Computed values

zirconium(IV) nitride (No. 166), -1.6% biaxial strain in the (0001) plane
functional: r²SCAN
average volume per atom: 12.1 Å³ per atom
measured: unstrained Zr3N4 (I-43d): volume 10.94 Å³/atom (diffraction)

Al₂CuIrAg₂ (No. 22)
functional: vdW-DF-cx
average volume per atom: 16.1 Å³ per atom

Cu₃Ni₂Ag (No. 191)
functional: PET-OMat-S (machine-learned potential)
average volume per atom: 13.3 Å³ per atom

AgGeSb (No. 186)
functional: r2SCAN-L
average volume per atom: 23.8 Å³ per atom

Al₃FeTiZr (No. 160)
functional: r²SCAN
remark: doubtful
average volume per atom: 16.1 Å³ per atom

IrLiS₂ (No. 166)
functional: HSE
average volume per atom: 16.0 Å³ per atom

Cd₂Ru (No. 140)
functional: GGA-PBEsol
average volume per atom: 18.7 Å³ per atom

Pb₃HgS₂Se₂ (No. 25)
functional: DFT-LDA
average volume per atom: 24.8 Å³ per atom

CaSr₂BN₃ (No. 123)
functional: WC
average volume per atom: 16.1 Å³ per atom

BiAlCdSe (No. 160)
functional: PET-OMAD-S (machine-learned potential)
average volume per atom: 29.9 Å³ per atom

SnCr₃Ge₂ (No. 191)
functional: HSE12s
average volume per atom: 15.6 Å³ per atom

SnGe₄Se₄Te (No. 160), -0.75% biaxial strain in the (0001) plane
functional: HSE
average volume per atom: 24.9 Å³ per atom